Simulation summary

Task: estimate the vdW-DF result for A15 Mo$_{3}$Ge (Pm$\bar{3}$n, #223) (remark: doubtful).
Answer: density of electronic states g(E) within roughly 0.2 eV on either side of the Fermi level 0.511 states/eV per atom

Q: What does r²SCAN give for the Ni-Cu-Ag-In compound Ni$_{6}$CuAgIn$_{4}$ (I4/mmm, #139)?
A: The volume per atom is 14 Å3/atom.

Q: What does PBEsol give for the cadmium zinc sulfide CdZnS$_{2}$ (P3m1, #156) (+1% equibiaxial strain in (0001))?
A: The directional harmonic mean hole mass ⟨1/m$_{h}$*⟩⁻¹ is 0.411 m_0, the strain-induced change in total energy is 1.291 meV atom⁻¹ and the average in-plane normal stress (+ tensile, − compressive) is 1.103 GPa.

Task: estimate the PBEsol+SOC result for CoNi12Li3 (P4/mmm).
Answer: total magnetic moment per atom 0.5 μB/atom

Q: What does r²SCAN give for the Co-Cu-Al compound CoCu$_{2}$Al$_{4}$ (C2/m, #12) (+2% equibiaxial strain in (001))?
A: The unit-cell edge length a is 8.504 Å, the cell length b is 2.830 Å, the cell length c is 7.791 Å, the density is 5.210 g cm⁻³, the average distance from each atom to its closest neighbor is 2.543 Å and the minimum distance from Cu to its nearest neighbors is 2.612 Å.

Q: What does r²SCAN give for V2Fe2PtNi3 (I4mm) (on the lattice of Mn2Fe2PtNi3) (remark: doubtful: it relaxed to a cell whose proportions differ from the given one's by over 8%)?
A: The density of electronic states g(E) within roughly 0.2 eV on either side of the Fermi level is 0.900 states/eV per atom, the spin polarization near the Fermi level is -0.73 %, the G$_{VRH}$ is 66.63 GPa, the Young's modulus (Voigt–Reuss–Hill average) is 174.7 GPa, the C11 is 199.3 GPa and the C12 is 92.12 GPa.

Q: What does r2SCAN+D4 give for CdGa$_{2}$SiO$_{6}$ (P$\bar{6}$m2, #187) (with the lattice vectors of ZnGa$_{2}$SiO$_{6}$)?
A: The density of electronic states g(E) within roughly 0.2 eV on either side of the Fermi level is 0.068 states/eV per atom.

Q: What does WC give for the lithium niobium oxide Li$_{3}$NbO$_{4}$ (P2/c, #13) (remark: doubtful: it includes the strain energy of another functional's geometry)?
A: The formation energy per atom is -2.5 eV per atom.

Q: What does HSE06 give for the Ca-Zn compound CaZn (Pm$\bar{3}$m, #221)?
A: The density of electronic states g(E) within roughly 0.2 eV on either side of the Fermi level is 0.475 states/eV per atom and the average Fermi velocity is 9.622 10⁵ m/s.

Q: What does PBEsol give for the Y-Co-Sn compound Y$_{4}$Co$_{2}$Sn$_{5}$ (C2/m, #12) (-1% equibiaxial strain in (010))?
A: The computed bandgap is 0.0 eV.

Task: estimate the MACE-MPA-0 (machine-learned potential) result for trigonal K2NiCoH6 (P-3m1, No. 164).
Answer: G$_{VRH}$ 15.50 GPa, Young's modulus (Voigt–Reuss–Hill average) 39.85 GPa, C11 49.26 GPa, C12 16.88 GPa, C13 2.15 GPa and C33 162.4 GPa

Q: What does N12-SX give for the hafnium sulfide HfS$_{3}$ (Cmcm, #63)?
A: The computed smallest valence-to-conduction band gap at the same k-point is 1.855 eV.
As measured, HfS3 (monoclinic ZrSe3-type, P21/m) has a smallest direct gap of 2.3 eV (nanostructure, UV-vis-NIR absorption).

Task: estimate the PBEsol result for AgC5N6H3 (P21/c) (+2.4% uniaxial strain along [001]) (remark: without LO-TO splitting).
Answer: top zone-centre optical mode 3067 cm^-1

Task: estimate the LDA result for MnFeHfSi2 (I-4m2).
Answer: bulk modulus 205 GPa

Task: estimate the r2SCAN+SOC result for Sc$_{2}$SbSe (R$\bar{3}$m, #166) (-3.6% equibiaxial strain in (11$\bar{2}$0)).
Answer: computed bandgap 0.0 eV

Task: estimate the PET-MAD-S 1.6 (machine-learned potential) result for Ca2Ni3As (R-3m) (+3.6% shear strain between [0001] and [11-20]).
Answer: strain-induced change in total energy 2.016 meV atom⁻¹ and σ$_{shear}$ 1.166 GPa

Q: What does vdW-DF-C09 give for HfTiVSe6 (Cm)?
A: The density of electronic states g(E) within roughly 0.2 eV on either side of the Fermi level is 0.539 states/eV per atom, the spin polarization near the Fermi level is 75.77 % and the max. atomic spin moment m$_{s}$ is 1.315 μB.

Q: What does r²SCAN give for the Hf-Co-Zn compound Hf$_{2}$Co$_{2}$Zn (Immm, #71)?
A: The unit-cell edge length a is 4.012 Å, the cell length b is 5.166 Å, the density is 11.84 g cm⁻³ and the average distance from each atom to its closest neighbor is 2.442 Å.

Q: What does r²SCAN give for In$_{4}$NAs$_{2}$Sb (R3m, #160)?
A: The unit-cell edge length a is 4.192 Å, the cell length c is 41.91 Å, the density is 5.818 g cm⁻³ and the average distance from each atom to its closest neighbor is 2.488 Å.

Q: What does PBEsol+SOC give for the V-Re compound VRe$_{2}$ (Fd$\bar{3}$m, #227) (remark: doubtful)?
A: The density of electronic states g(E) within roughly 0.2 eV on either side of the Fermi level is 1.242 states/eV per atom, the max. atomic spin moment m$_{s}$ is 0.679 μB and the max. abs. orbital moment on a single atom is 0.039 μB.

Task: estimate the HSE06 result for rhombohedral Lu$_{6}$MoO$_{12}$ (R$\bar{3}$, #148) (-2% uniaxial strain parallel to [0001]).
Answer: computed smallest valence-to-conduction band gap at the same k-point 3.445 eV

Q: What does HSE06 give for Sn$_{3}$Ge$_{2}$SiN$_{8}$ (R3m, #160) (+1% uniaxial strain parallel to [1$\bar{1}$00])?
A: The computed smallest valence-to-conduction band gap at the same k-point is 1.956 eV, the directional harmonic mean hole mass ⟨1/m$_{h}$*⟩⁻¹ is 0.646 m_0, the strain-induced change in total energy is 1.270 meV atom⁻¹ and the uniaxial stress (tension positive) is 3.842 GPa.

Task: estimate the rVV10 result for NbPt$_{3}$S$_{3}$Se$_{5}$ (P3m1, #156).
Answer: density 7.556 g cm⁻³, average distance from each atom to its closest neighbor 2.528 Å, unit-cell edge length a 3.675 Å, cell length c 21.97 Å and ⟨d⟩ from the Nb site to its 6 NNs 2.667 Å

Q: What does r²SCAN give for the Pt-Ni-Cu-Ru compound PtNi$_{2}$CuRu$_{4}$ (P4mm, #99)?
A: The density is 12.65 g cm⁻³, the average distance from each atom to its closest neighbor is 2.578 Å, the unit-cell edge length a is 2.632 Å, the cell length c is 14.78 Å and the average first-shell bond length around the Ru site is 2.750 Å.

Task: estimate the r²SCAN result for Cu$_{6}$Si$_{2}$O$_{7}$ (P2/c, #13).
Answer: average first-shell bond length around the Cu site 2.078 Å

Task: estimate the r²SCAN result for Zr$_{6}$CN$_{5}$ (C2/m, #12) (-1% uniaxial strain parallel to [010]).
Answer: longest Zr bond length in the first coordination shell 2.345 Å and mean ε$_{trans}$ 0.246 %

Task: estimate the PBEsol result for Li$_{2}$V$_{2}$Se$_{3}$S (P3m1, #156).
Answer: m$_{e}$* 0.98 m_0

Task: estimate the revTPSS result for the Ti-Co-Cu-Ir compound TiCoCuIr (F$\bar{4}$3m, #216).
Answer: total magnetic moment per atom 0.3 μB/atom

Q: What does PBEsol give for the Co-Ni compound CoNi$_{3}$ (P4/nmm, #129)?
A: The C13 is 190.6 GPa, the C33 is 322.3 GPa, the C44 is 157.5 GPa, the max. atomic spin moment m$_{s}$ is 1.666 μB, the Poisson's ratio from the Hill-averaged bulk and shear moduli is 0.294 and the v$_{L}$ (polycrystal) is 6.394 km s⁻¹.
In experiments on CoNi3 (alloy, Fm-3m), the ordered moment is 1.9 μB (for Co, neutron diffuse scattering).

Task: estimate the r²SCAN result for the cesium lanthanum tin oxide CsLaSn$_{2}$O$_{6}$ (P4/mmm, #123) (-0.5% uniaxial strain parallel to [001]).
Answer: unit-cell edge length a 4.128 Å, cell length c 8.181 Å, density 7.208 g cm⁻³, average distance from each atom to its closest neighbor 2.214 Å, minimum distance from Sn to its nearest neighbors 2.042 Å and longest Sn bond length in the first coordination shell 2.088 Å

Task: estimate the r²SCAN result for the Mo-Ru compound MoRu$_{5}$ (Cmmm, #65) (external pressure of 3 GPa).
Answer: density of electronic states g(E) within roughly 0.2 eV on either side of the Fermi level 1.055 states/eV per atom

Q: What does r2SCAN+rVV10 give for the manganese iridium oxide MnIrO$_{4}$ (P2/m, #10) (-1% equibiaxial strain in (100)) (remark: doubtful)?
A: The density of electronic states g(E) within roughly 0.2 eV on either side of the Fermi level is 0.347 states/eV per atom, the spin polarization near the Fermi level is 77.40 %, the max. atomic spin moment m$_{s}$ is 2.796 μB, the strain-induced change in total energy is 2.552 meV atom⁻¹ and the average in-plane normal stress (+ tensile, − compressive) is -3.647 GPa.